demicheleite-(Br) (BiSBr): calculated and measured properties

Formation energy
- calculated, PBE0: -0.586 eV/atom
- calculated, optB86b-vdW: -0.594 eV/atom
- calculated, DFT-LDA: -0.569 eV/atom
- calculated, r2SCAN+D3: -0.654 eV/atom
- calculated, PBE+D3: -0.597 eV/atom
- calculated, HSE: -0.577 eV/atom
- calculated, r2SCANh: -0.636 eV/atom
- calculated, GGA-PBEsol: -0.565 eV/atom
- calculated, r2SCAN, corrected for spin-orbit coupling: -0.533 eV/atom
- calculated, revTPSS: -0.601 eV/atom
- calculated, vdW-DF2: -0.593 eV/atom
- calculated, r2SCAN-L: -0.652 eV/atom
- calculated, HSEsol: -0.591 eV/atom
- calculated, r²SCAN: -0.642 eV/atom
- lab: -168.2 kJ/mol, or -0.5811 eV/atom (formation enthalpy, powder, 298 K, decomposition pressure measurements)

Highest zone-center phonon (calculated without LO-TO splitting)
- calculated, PBE+D3(BJ): 285.6 cm⁻¹
- calculated, r2SCAN+rVV10: 297 cm⁻¹
- calculated, r2SCAN+D4: 298 cm⁻¹
- calculated, rVV10: 271.5 cm⁻¹
- calculated, r2SCAN+D3(BJ): 298.2 cm⁻¹
- lab: 286.7 cm⁻¹ (Raman spectroscopy)
- lab: 287 cm⁻¹ (at room temperature, by Raman spectroscopy, on crystals)